Task: estimate the GGA-PBEsol result for TlAlF4 in I4/mcm.
Answer: unit-cell edge length a 5.088 Å and cell length c 12.70 Å
Measurements on TlAlF4 (I4/mcm) find a = 5.142, c = 12.807 Å (diffraction).

Q: What does GGA-PBEsol give for neutral V_Ge (next to 1 Ge and 3 Si) in Ge3Si in P-6m2 (32-site supercell)?
A: The calculated HOMO-LUMO gap is 0.000 eV.